Simulation summary

According to MACE-MPA-0+D3(BJ) (machine-learned potential), SnBeS2 [Cm] (remark: without LO-TO splitting) has a top zone-centre optical mode of 487 cm-1.
According to GGA-PBE, SiGe [P3m1] (at 4 GPa) (remark: without LO-TO splitting) has a top zone-centre optical mode of 498 cm-1. Measurements on Si0.5Ge0.5 (diamond-type random alloy, Fd-3m) find a highest zone-centre phonon of 490 cm⁻¹ (film, 300 K, Raman scattering).
At the GGA-PBE level, rutile SnO2 (under uniaxial strain of -0.75% in the [100] direction) (remark: without LO-TO splitting) shows a top zone-centre optical mode of 687 cm-1. In experiments on unstrained SnO2 (rutile (cassiterite), P42/mnm), the highest zone-centre phonon is 773 cm⁻¹ (Raman).
At the PBE+D3(BJ) level, ordered InSe0.5S0.5 [P-6m2] (ε_biax = +3% in the (0001) plane, all other strains zero) (remark: without LO-TO splitting) shows a top zone-centre optical mode of 254 cm-1.
According to SevenNet-0 (machine-learned potential), Co4GeP [P-6m2] (remark: without LO-TO splitting) has a top zone-centre optical mode of 295 cm-1.
At the MACE-MPA-0 (machine-learned potential) level, TaWRu [Amm2] (remark: without LO-TO splitting) shows a top zone-centre optical mode of 174 cm-1.
According to optB88-vdW, SnPtTe4 [C2/m] (remark: without LO-TO splitting) has a top zone-centre optical mode of 153 cm-1.
According to GGA-PBEsol, FeSi-type RuSi (+0.75% biaxial strain parallel to (001)) (remark: without LO-TO splitting) has a top zone-centre optical mode of 443 cm-1.
According to GGA-PBE, ordered CdS0.5Se0.5 [P-4m2] (under uniaxial strain of +2% in the [100] direction) (remark: without LO-TO splitting) has a top zone-centre optical mode of 233 cm-1.
At the r²SCAN level, InLiO [P4/mmm] (+1% biaxial strain parallel to (001)) (remark: without LO-TO splitting) shows a top zone-centre optical mode of 377 cm-1.
At the SevenNet-0 (machine-learned potential) level, Pt3PdGeSi3 [Pm] (remark: without LO-TO splitting) shows a top zone-centre optical mode of 340 cm-1.
At the PET-OMat-S (machine-learned potential) level, CrTi2HfN4 [P2/m] (remark: without LO-TO splitting) shows a top zone-centre optical mode of 613 cm-1.